DFT results

[HSE06] stannite Cu2CdSiTe4 (I-42m): calculated widest gap near the Fermi level = 1.269 eV, calculated gap between filled and empty levels = 1.269 eV
[r2SCAN0] ordered In₀.₅Al₀.₅As₀.₅Sb₀.₅ (#6): calculated widest gap near the Fermi level = 1.899 eV, calculated gap between filled and empty levels = 1.899 eV
[r²SCAN] ZnMg₂S₃ (#9): calculated widest gap near the Fermi level = 3.595 eV, calculated gap between filled and empty levels = 3.595 eV
[HSE06] MnRb₂Br₄ (#139), selenium at the bromine position (next to 1 Mn), sublattice concentration 1/16 (remark: doubtful: the run may have ended in a false, metastable or unconverged electronic or spin state): calculated widest gap near the Fermi level = 2.386 eV, calculated gap between filled and empty levels = 1.456 eV
[DD-r2SCANH] Bi₂Cs₂O₅ (#1): calculated widest gap near the Fermi level = 3.445 eV, calculated gap between filled and empty levels = 3.445 eV
[HSE06] AlB₆N₇ (#5), neutral nitrogen vacancy (site 3 of 4), 56-atom host supercell: calculated widest gap near the Fermi level = 2.563 eV, calculated gap between filled and empty levels = 1.411 eV, net spin moment of the cell = 1 μB, largest spin moment on one atom = 0.091 μB
[HSE06] Cd₂MgS₃ (#156), bismuth at the sulfur position (site 1 of 6), sublattice concentration 1/18: calculated widest gap near the Fermi level = 1.215 eV, calculated gap between filled and empty levels = 0.000 eV, net spin moment of the cell = 1 μB, largest spin moment on one atom = 0.365 μB
[WC] Zn₂Cd₅S₇ (#1), mercury at the cadmium position (site 5 of 5), sublattice concentration 1/10: calculated widest gap near the Fermi level = 0.966 eV, calculated gap between filled and empty levels = 0.966 eV
[HSE06] CuSiO₃ (#51), niobium at the silicon position, sublattice concentration 1/8 (remark: not the ground state): calculated widest gap near the Fermi level = 3.070 eV, calculated gap between filled and empty levels = 0.032 eV, net spin moment of the cell = 7 μB, largest spin moment on one atom = 0.767 μB; vs measured: undoped CuSiO3 (dehydrated dioptase, R-3): band gap = 3.52 eV (powder, 300 K, UV-VIS reflectance)
[DD-PBE0] WSn₃Cd₃O₁₂ (#146), neutral cadmium vacancy, 38-atom host supercell: calculated widest gap near the Fermi level = 2.345 eV, calculated gap between filled and empty levels = 2.345 eV, net spin moment of the cell = 2 μB, largest spin moment on one atom = 0.810 μB
[HSE06] AgKCsSb (#11), neutral antimony vacancy, 32-atom host supercell: calculated widest gap near the Fermi level = 0.899 eV, largest spin moment on one atom = 0.025 μB
[HSE06] Cd2Zn3S5 (Cm), Al substituting for Cd (site 2 of 2), 1 in 6: calculated widest gap near the Fermi level = 2.583 eV, calculated gap between filled and empty levels = 0.000 eV
[vdW-DF-C09] WCaSr₂N₄ (#31), tantalum at the tungsten position, sublattice concentration 1/4 (remark: doubtful: the moment doesn't fit the electron count, so bands are partly filled on this k-mesh): calculated widest gap near the Fermi level = 2.021 eV, calculated gap between filled and empty levels = 0.000 eV
[LC-ωPBE] PbZrO3 (Imma), Au substituting for Pb, 1 in 8 (remark: doubtful): calculated widest gap near the Fermi level = 4.744 eV
[HSE12s] TiSnF₆ (#15): calculated widest gap near the Fermi level = 4.200 eV, calculated gap between filled and empty levels = 4.200 eV
[LDA] β-MoMgO₄: calculated widest gap near the Fermi level = 3.688 eV, calculated gap between filled and empty levels = 3.688 eV; vs measured: band gap = 4.97 eV (single crystal, optical absorption edge)